molybdenum trisulfide (#60)
functional: PBEsol
calculated minimum vertical band gap: 1.016 eV

orthorhombic ruthenium ditelluride
functional: HSE03
calculated minimum vertical band gap: 1.691 eV

SrLa2TiO6 (#148), on the lattice of CaLa2TiO6
functional: HSE06
calculated minimum vertical band gap: 5.236 eV

Ga3AlN2P2 (#8)
functional: PBEsol
remark: doubtful: the gap is so narrow that the bands may be crossed or inverted
calculated minimum vertical band gap: 0.191 eV

monoclinic silver carbonate
functional: HISS
calculated minimum vertical band gap: 3.643 eV

AgLi2PS4 (#121), +2.25% shear strain between [100] and [001]
functional: HLE17
calculated minimum vertical band gap: 3.229 eV

Na3PS3 (#160)
functional: GW (G₀W₀@LDA)
calculated minimum vertical band gap: 4.063 eV

HfSn4Se10 (P-3m1)
functional: r2SCAN0
calculated minimum vertical band gap: 2.508 eV

In2Al3As3Bi2 (#44), on the lattice of In2Al3As3Sb2
functional: HSE06
calculated minimum vertical band gap: 0.433 eV

magnesium orthosilicate (#227)
functional: HSE06
calculated minimum vertical band gap: 7.035 eV
experimental value: Mg2SiO4 (forsterite, olivine, Pnma): band gap = 8.8 eV (approximate)

InGaSTe2 (#9), -1.5% biaxial strain in the (001) plane, other dimensions held
functional: TASK
calculated minimum vertical band gap: 2.253 eV

ZnTa2N4 (#227)
functional: HISS
calculated minimum vertical band gap: 1.662 eV
direction-averaged hole mass m_h (harmonic mean): 0.426 mₑ

YBr2Cl (P1), on the lattice of ScBr2Cl
functional: HLE17
calculated minimum vertical band gap: 4.121 eV

ScInSb2Se6 (#160)
functional: HSE06
calculated minimum vertical band gap: 0.894 eV

hexagonal perovskite barium nickelate, +3% biaxial strain in the (0001) plane, other dimensions held
functional: mBJ
calculated minimum vertical band gap: 2.698 eV

Rb2AuCl (R-3m)
functional: HSE06
calculated minimum vertical band gap: 3.568 eV

zinc-blende ZnS (#216), -1% uniaxial strain along [001]
functional: r2SCAN
calculated minimum vertical band gap: 2.681 eV
experimental value: unstrained ZnS (zincblende, F-43m): band gap = 3.66 eV (300 K, direct)

hawleyite (cadmium sulfide), +1.5% shear strain between [110] and [001]
functional: HSE06
calculated minimum vertical band gap: 2.096 eV
experimental value: unstrained CdS (sphalerite, F-43m): band gap = 2.42 eV (298 K)

MgZnO2 (#59)
functional: TPSS
calculated minimum vertical band gap: 2.994 eV
experimental value: MgZnO2 (alloy, P63mc): band gap = 4.5 eV (film)

Al2Te5 (#87), on the lattice of In2Te5
functional: WC
calculated minimum vertical band gap: 1.391 eV

Na2Ga2Se3Te (#5)
functional: SCAN0
calculated minimum vertical band gap: 3.538 eV

AgGaSe2O8 (#12), -3% biaxial strain in the (001) plane
functional: LDA
calculated minimum vertical band gap: 1.589 eV

monoclinic copper germanium sulfide
functional: HISS
calculated minimum vertical band gap: 2.018 eV
experimental value: band gap = 1.59 eV (exciton photoluminescence)

KLiMgTe2 (#119)
functional: PBEsol
calculated minimum vertical band gap: 2.308 eV